Simulation summary

Q: What does GGA-PBEsol give for Fe2Mn3Pt (P-3m1)?
A: The magnetization M is 1.82 μB per atom.

Q: What does DFT-LDA give for Pt2VS6 (C2/m, no. 12)?
A: The magnetization M is 0.11 μB per atom.

Task: estimate the GGA-PBEsol result for Rb2NaNiF6 (Fm-3m, no. 225).
Answer: magnetization M 0.10 μB per atom

Task: estimate the r²SCAN result for VCo7 (P-6m2, no. 187) (remark: doubtful).
Answer: magnetization M 1.11 μB per atom

Task: estimate the rSCAN result for BaFe2SnO6 (P4/mmm, no. 123).
Answer: magnetization M 0.78 μB per atom

Q: What does r²SCAN give for NdAuIn3 (I4mm, no. 107) (at the lattice parameters of NdCuIn3)?
A: The magnetization M is 0.67 μB per atom.

Q: What does PBEsol0 give for KCrTeO6 (P312, no. 149) (at 5 gigapascals)?
A: The magnetization M is 0.11 μB per atom.

Task: estimate the r²SCAN result for MoTlF6 (Fm-3m, no. 225).
Answer: magnetization M 0.12 μB per atom

Task: estimate the r²SCAN result for Mg2MnTeO6 (P1) (spins parallel).
Answer: magnetization M 0.50 μB per atom

Q: What does GGA-PBEsol give for LuFe2 (Fd-3m)?
A: The magnetization M is 0.93 μB per atom.
In experiments on it, the saturation moment per atom is 0.99 μB (4.2 K, saturation magnetization).

Task: estimate the LDA+U result for NiCO5 (P1, no. 1) (two-up, two-down spin sequence).
Answer: magnetization M 0.00 μB per atom

Q: What does HISS give for L12 FePd3 (Pm-3m, no. 221) (remark: doubtful: the run may have ended in a false, metastable or unconverged electronic or spin state)?
A: The magnetization M is 1.17 μB per atom.
Measurements on FePd3 (Pm-3m) find a saturation moment per atom of 0.975 μB (Cu3Au type (L1_2)).